Calculated properties

[DFT-r2SCAN] Cu2Ho2In in #127: zero-point lattice expansion ΔV/V = 0.33 % of volume, equilibrium volume at room temperature = 20.76 Å³ per atom, density ρ at room temperature = 9.15 g cm⁻³, static bulk modulus B_0 = 80 GPa, B(0 K) = 79 GPa, B(300 K) = 77 GPa
[DFT-r2SCAN] Cr2N in #162: zero-point lattice expansion ΔV/V = 0.91 % of volume, equilibrium volume at room temperature = 10.41 Å³ per atom, density ρ at room temperature = 6.27 g cm⁻³, static bulk modulus B_0 = 176 GPa, B(0 K) = 167 GPa, B(300 K) = 163 GPa; vs lab value: volume = 9.97 Å³/atom (diffraction), density = 6.51 g/cm³ (hexagonal, theoretical), bulk modulus = 275 GPa
[DFT-r2SCAN] L10-ordered IrMn: zero-point lattice expansion ΔV/V = 0.36 % of volume, equilibrium volume at room temperature = 13.68 Å³ per atom, density ρ at room temperature = 15.00 g cm⁻³, static bulk modulus B_0 = 221 GPa, B(0 K) = 217 GPa, B(300 K) = 211 GPa; vs lab value: volume = 13.53 Å³/atom (diffraction)
[DFT-r2SCAN] Ge7Ir3 in #229: zero-point lattice expansion ΔV/V = 0.37 % of volume, equilibrium volume at room temperature = 16.64 Å³ per atom, density ρ at room temperature = 10.83 g cm⁻³, static bulk modulus B_0 = 161 GPa, B(0 K) = 159 GPa, B(300 K) = 154 GPa
[DFT-r2SCAN] Fe13Ge3 in #221: zero-point lattice expansion ΔV/V = 0.59 % of volume, equilibrium volume at room temperature = 12.20 Å³ per atom, density ρ at room temperature = 8.03 g cm⁻³, static bulk modulus B_0 = 154 GPa, B(0 K) = 152 GPa, B(300 K) = 149 GPa
[DFT-r2SCAN] Fe2Si in P-3m1: zero-point lattice expansion ΔV/V = 0.71 % of volume, equilibrium volume at room temperature = 10.69 Å³ per atom, density ρ at room temperature = 7.24 g cm⁻³, static bulk modulus B_0 = 234 GPa, B(0 K) = 226 GPa, B(300 K) = 219 GPa; vs lab value: Fe2Si (phase not stated): density = 7 g/cm³
[DFT-r2SCAN] B2Nb3 in #127: zero-point lattice expansion ΔV/V = 0.51 % of volume, equilibrium volume at room temperature = 12.79 Å³ per atom, density ρ at room temperature = 7.80 g cm⁻³, static bulk modulus B_0 = 244 GPa, B(0 K) = 240 GPa, B(300 K) = 238 GPa; vs lab value: density = 7.95 g/cm³ (tetragonal, theoretical density from lattice)
[DFT-r2SCAN] L12 ScAl3 in Pm-3m: zero-point lattice expansion ΔV/V = 0.73 % of volume, equilibrium volume at room temperature = 17.29 Å³ per atom, density ρ at room temperature = 3.02 g cm⁻³, static bulk modulus B_0 = 94 GPa, B(0 K) = 92 GPa, B(300 K) = 89 GPa; vs lab value: density = 3.032 g/cm³ (X-ray density), bulk modulus = 91.5 GPa (L12 ordered cubic, 298 K)
[DFT-r2SCAN] L12 MnNi3: zero-point lattice expansion ΔV/V = 0.57 % of volume, equilibrium volume at room temperature = 11.31 Å³ per atom, density ρ at room temperature = 8.48 g cm⁻³, static bulk modulus B_0 = 188 GPa, B(0 K) = 184 GPa, B(300 K) = 179 GPa; vs lab value: volume = 11.60 Å³/atom (diffraction)
[DFT-r2SCAN] Hf5Si3 in #193: zero-point lattice expansion ΔV/V = 0.32 % of volume, equilibrium volume at room temperature = 18.48 Å³ per atom, density ρ at room temperature = 10.97 g cm⁻³, static bulk modulus B_0 = 146 GPa, B(0 K) = 145 GPa, B(300 K) = 143 GPa; vs lab value: density = 10.8 g/cm³ (D8_8, possibly stabilised by C, N, O or B impurities, X-ray density)